Simulation summary

* orthorhombic TiMo₃Se₈ in Imm2: r²SCAN+rVV10 V/N 21 A^3/atom
* KBiS2 in R-3m: MACE-MPA-0+D3(BJ) (machine-learned potential) arithmetic mean of the Voigt and Reuss shear moduli 23.72 GPa, E_Hill 59.39 GPa, c11 77.76 GPa, c12 23.34 GPa, c13 26.22 GPa, c33 55.49 GPa
* tetragonal MgSnS₂ in P4mm: DFT (LDA) (remark: doubtful) directional harmonic mean hole mass ⟨1/mh*⟩⁻¹ 0.277 m_e
* norsethite BaMgC₂O₆ in R3̄c, at a pressure of 8 GPa: DFT-PBE lattice parameter along the a axis 4.992 Å, c-axis lattice parameter 31.80 Å, crystallographic density Dx 4.088 g cm⁻³, average nearest-neighbor distance ⟨dNN⟩ 1.507 Å, shortest O–neighbor distance in the first coordination shell 1.289 Å, longest O–neighbour distance in the first coordination sphere 1.289 Å [measured: BaMgC2O6 (R-3c) at ambient pressure: a = 5.021, c = 33.581 Å (single crystal, 293 K, single-crystal X-ray diffraction); BaMgC2O6 (norsethite, R32) at ambient pressure: density 3.74 g/cm³ (single crystal, natural)]
* orthorhombic NbZrTi₂Si₈ in Amm2: r²SCAN+SOC D(E) averaged from about 0.4 eV below to about 0.4 eV above EF 0.320 states/eV per atom
* cubic Ge₃As₄ in I4̄3d: SevenNet-l3i5 (machine-learned potential) formation enthalpy 0.1 eV/atom
* PbF2 in Fm-3m, -1.5% biaxial strain in the (111) plane: GW (G0W0 from PBE) calculated direct gap Eg,dir 6.556 eV [measured: unstrained PbF2 (CaF2 type, Fm-3m): band gap 5.0 eV (approximate)]
* rhombohedral rubidium hexafluoroarsenate(V) in R3̄, [0001] axis strained uniaxially by -2.4%: HSE06@PBE calculated direct gap Eg,dir 7.669 eV
* monoclinic Ge₂Sn₄S₃Se₃ in P2/m: MACE-MPA-0 (machine-learned potential) V/N 25 A^3/atom
* rhombohedral Li₄Ag₂ZnGe in R3m: SevenNet-0 (machine-learned potential) c44 11.40 GPa, Poisson's ratio (Voigt–Reuss–Hill average) 0.366, polycrystalline longitudinal sound velocity 3.538 km/s, polycrystalline shear wave velocity 1.628 km/s, Debye temperature from elastic wave velocities 217.4 K
* trigonal In₂Ag₄Cl₅Br in P3m1, +1% equibiaxial strain in (101̄0): DFT-PBE effective mass of electrons 0.41 m_e
* trigonal HfSi₇C₈ in P3m1: DFT-PBE directional harmonic mean hole mass ⟨1/mh*⟩⁻¹ 0.818 m_e
* monoclinic Bi₂ScIn₃N₆ in C2: DFT-r2SCAN calculated band gap 0.7 eV
* monoclinic TiSi₂O₆ in C2: HSE03 calculated direct gap Eg,dir 5.668 eV
* Sc2Ge2Te5 in P-3m1, +1% biaxial strain in the (11-20) plane: DFT-HSE06 calculated direct gap Eg,dir 1.123 eV
* BaCaYPO6 in F-43m: MACE-MPA-0 (machine-learned potential) minimum optical phonon frequency ω_min at the Γ point (imaginary modes negative) -39.91 cm⁻¹